Simulation summary

AgIn3As2S2 (P-4m2) (at 4.5 GPa) was studied in DFT-HSE06 (remark: without LO-TO splitting), where its top optical phonon equals 315 cm⁻¹. CaMn2P2 (P-3m1) was studied in DFT-PBEsol (remark: without LO-TO splitting), where its top optical phonon equals 406 cm⁻¹. hexagonal GaN was studied in GFN1-xTB (tight binding) (remark: without LO-TO splitting), where its top optical phonon equals 461 cm⁻¹. Measurements on GaN (P63mc) find a highest zone-centre phonon of 692 cm⁻¹ (300 K, inelastic x-ray scattering). Within DFT-r2SCAN, Hf2MgN (Cmcm) (remark: without LO-TO splitting) is found to have a top optical phonon of 543 cm⁻¹. Within DFT-PBEsol, KNa2MgH5 (Immm) (remark: without LO-TO splitting) is found to have a top optical phonon of 1429 cm⁻¹. Zr2Te3SeCl4 (Cm) was studied in DFT-PBEsol (remark: doubtful: it relaxed to a cell whose proportions differ from the given one's by over 8%; without LO-TO splitting), where its top optical phonon equals 279 cm⁻¹. TaPt2 (Cmcm) (+1.5% uniaxial strain along [100]) was studied in DFT-HSE06 (remark: without LO-TO splitting), where its top optical phonon equals 179 cm⁻¹. Within DFT-HSE06, HfPdAgZn (F-43m) (remark: without LO-TO splitting) is found to have a top optical phonon of 154 cm⁻¹.